tetragonal Hf2CrRh [P4/mmm, #123], lattice fixed to that of Ti2CrRh / r²SCAN / density of states within about 0.2 eV of the Fermi level 0.692 states/eV per atom / mean Fermi velocity 3.662 10⁵ m/s
tetragonal CaScAl6 [P4/mmm, #123], ε_biax = +3% in the (001) plane / MS2 / density of states within about 0.2 eV of the Fermi level 0.357 states/eV per atom
tetragonal LaIr2GeSi [I4mm, #107] / GGA-PBEsol / density of states within about 0.2 eV of the Fermi level 0.386 states/eV per atom / shear modulus (Hill average) 98.81 GPa / Young's modulus (Hill average) 244.6 GPa / elastic constant C11 292.2 GPa / elastic constant C12 125.1 GPa / elastic constant C13 92.75 GPa
tetragonal FePt2Ni [P4/mmm, #123], ε_biax = +0.75% in the (001) plane / LDA / density of states within about 0.2 eV of the Fermi level 0.947 states/eV per atom / mean Fermi velocity 3.004 10⁵ m/s / spin polarisation near the Fermi level -55.64 % / largest spin moment on one atom 3.068 μB
hexagonal Ta2NbN3 [P-6, #174], ε_biax = -1.5% in the (0001) plane / LAK / density of states within about 0.2 eV of the Fermi level 0.082 states/eV per atom
cubic ZrIrCo4 [F-43m, #216], ε_[001] = +0.5%, uniaxial / HSE / density of states within about 0.2 eV of the Fermi level 0.442 states/eV per atom / spin polarisation near the Fermi level -8.14 % / largest spin moment on one atom 2.156 μB
tetragonal KCu4S3 [P4/mmm, #123], ε_biax = -2% in the (001) plane / GGA-PBEsol / density of states within about 0.2 eV of the Fermi level 0.423 states/eV per atom / energy relative to the unstrained cell 3.008 meV/atom / mean in-plane stress, positive in tension -1.542 GPa
AlB3N2P2 [Pmm2] / HSE / density of states within about 0.2 eV of the Fermi level 0.104 states/eV per atom
rhombohedral Sc2InO [R-3m, #166], pressurized to 1.5 GPa / r²SCAN / density of states within about 0.2 eV of the Fermi level 0.295 states/eV per atom / mean Fermi velocity 5.076 10⁵ m/s
orthorhombic LaMnSi2 [Cmcm, #63] / LDA / density of states within about 0.2 eV of the Fermi level 0.543 states/eV per atom / spin polarisation near the Fermi level -22.24 % / largest spin moment on one atom 1.653 μB; vs measured: ordered moment = 2.07 μB (for Mn, 2 K, neutron powder diffraction)
orthorhombic BaLi2Pd [Cmcm, #63] / GAM / density of states within about 0.2 eV of the Fermi level 0.474 states/eV per atom
orthorhombic NiAg3O6 [Cmmm, #65], lattice fixed to that of NiCu3O6 / AM05 / density of states within about 0.2 eV of the Fermi level 0.672 states/eV per atom
monoclinic RhPd2Pt2 [C2/m, #12], lattice fixed to that of RhNi2Pt2 / SCAN+rVV10 / density of states within about 0.2 eV of the Fermi level 1.471 states/eV per atom
cubic Zr3GaC [Pm-3m, #221] / r2SCAN+SOC / density of states within about 0.2 eV of the Fermi level 0.433 states/eV per atom
cubic IrRu3 [Pm-3m, #221] / HSE / density of states within about 0.2 eV of the Fermi level 0.638 states/eV per atom / mean Fermi velocity 9.075 10⁵ m/s
tetragonal CoPt2Zn [P4mm, #99] / HSE / density of states within about 0.2 eV of the Fermi level 0.296 states/eV per atom / spin polarisation near the Fermi level -4.31 % / largest spin moment on one atom 2.344 μB